Computed values

We ran DFT (PBEsol) on Zn$_{4}$Si [No. 65] and found that its density of states within about 0.2 eV of the Fermi energy is 0.304 states/eV per atom, its direction-averaged Drude plasma frequency is 8.257 eV and its bulk resistivity × MFP, directional mean is 8.683 10⁻¹⁶ Ω m².

We ran r2SCAN meta-GGA on Zr$_{2}$PdAg$_{3}$In$_{2}$ [No. 115] and found that its electrical resistivity at 300 K is 26 μΩ·cm.

When Ge$_{3}$Si$_{2}$C$_{3}$ [No. 42] is calculated with r2SCAN meta-GGA, the volume per atom is 13 Å^3/atom.

When Li4BaSb2 [R-3m] is calculated with DFT (PBEsol), the Debye temperature (elastic) is 280.0 K.

When BaZnBiH [No. 156] is calculated with DFT-LDA, the volume per atom is 23 Å^3/atom.

When CaMg$_{2}$Sb$_{2}$ [No. 164] is calculated with DFT (PBEsol), the lattice constant a is 4.642 angstrom, the lattice constant c is 7.465 angstrom, the density is 3.960 g/cm3 and the mean nearest-neighbour distance is 2.920 angstrom. In experiments on it, a = 4.66, c = 7.58 Å (Al2CaSi2 type, X-ray diffraction) and the density is 3.95 g/cm³ (Al2CaSi2 type, direct density measurement).

When NaVCl$_{6}$ [No. 148] is calculated with DFT-LDA (remark: doubtful: it relaxed to a cell whose proportions differ from the given one's by over 8%), the harmonic mean of the directional hole effective masses is 1.066 mₑ.

We ran PBEsol+U on zinc cyanamide [No. 166] ((11-20) in-plane biaxial strain of -2.4%) and found that its volume per atom is 10 Å^3/atom. Experiment gives unstrained ZnCN2 (I-42d) a volume of 13.16 Å³/atom (293 K, diffraction).

When YbNi4Cd [F-43m] (-2% biaxial strain in the (111) plane) is calculated with HSE06 hybrid DFT, the calculated band gap is 0.0 eV.

When AgZn$_{3}$InTe$_{5}$ [No. 1] is calculated with DFT (PBEsol) (remark: doubtful), the static dielectric constant ε$_{0}$ is 12.

We ran r2SCAN meta-GGA on Ti3TaC2As2 [P3m1] and found that its volume per atom is 13 Å^3/atom.

We ran r2SCAN meta-GGA on Hf$_{2}$ZrAu$_{3}$Ag$_{3}$Zn$_{3}$ [No. 44] and found that its density of states within about 0.4 eV of the Fermi energy is 0.372 states/eV per atom, its highest Gamma-point phonon wavenumber of the calculated cell is 187.2 cm^-1 and its energy relative to the composition-weighted average of HfAuAgZn and ZrAuAgZn in their F-43m forms is -0.358 meV per atom.

We ran DFT-LDA on SnGeS4 [I-4] (remark: doubtful: it relaxed to a cell whose proportions differ from the given one's by over 8%) and found that its Debye temperature (elastic) is 226.9 K.

When Cl [R-3m] is calculated with PET-MAD-S 1.6+D3(BJ) (machine-learned potential), the lowest optical phonon frequency at Γ (imaginary shown as negative) is 26.24 cm^-1.

We ran MS-PBEl on rubidium calcium hydride [No. 221] and found that its volume per atom is 20 Å^3/atom. In the lab, it shows a volume of 18.80 Å³/atom (diffraction).

We ran r2SCAN meta-GGA on La$_{6}$Al$_{2}$CO [No. 225] and found that its calculated band gap is 0.0 eV.

We ran PET-OMat-S (machine-learned potential) on BiInS2 [R3m] and found that its volume per atom is 28 Å^3/atom.

We ran MS2 on Zr$_{4}$C$_{3}$N [No. 221] (constrained to the Ti$_{4}$C$_{3}$N lattice) and found that its density of states within about 0.2 eV of the Fermi energy is 0.173 states/eV per atom.

When MgAu$_{2}$SiSe$_{4}$ [No. 121] is calculated with HSE06 hybrid DFT, the lowest optical phonon frequency at Γ (imaginary shown as negative) is -26.17 cm^-1.

When Bi2TaNbO8 [C2] is calculated with AM05, the calculated band gap is 2.7 eV.

We ran non-SCC DFTB (tight binding) on silica [No. 72] ((010) in-plane biaxial strain of -1.2%) and found that its ΔE vs. the undeformed cell is 0.947 meV per atom and its mean in-plane stress σ$_{∥}$ (positive = tensile) is -0.972 GPa.

When AuSn$_{2}$Sb [No. 166] (+3% (0001) biaxial strain, out-of-plane dimension fixed) is calculated with r2SCAN meta-GGA (remark: without LO-TO splitting), the top zone-centre optical mode is 109 cm^-1.

When ordered In$_{0.25}$Ga$_{0.25}$Al$_{0.5}$N [No. 25] is calculated with GAM, the lowest optical phonon frequency at Γ (imaginary shown as negative) is 124.4 cm^-1, the average high-frequency dielectric constant is 5.557 and the long-wavelength index of refraction (isotropic average) is 2.357.

When ordered AlP$_{0.25}$As$_{0.75}$ [No. 38] is calculated with DFT (PBEsol), the longitudinal sound speed in the polycrystalline material is 6.197 km/s, the v$_{t}$ (polycrystal) is 3.477 km/s and the Debye temperature (elastic) is 409.8 K.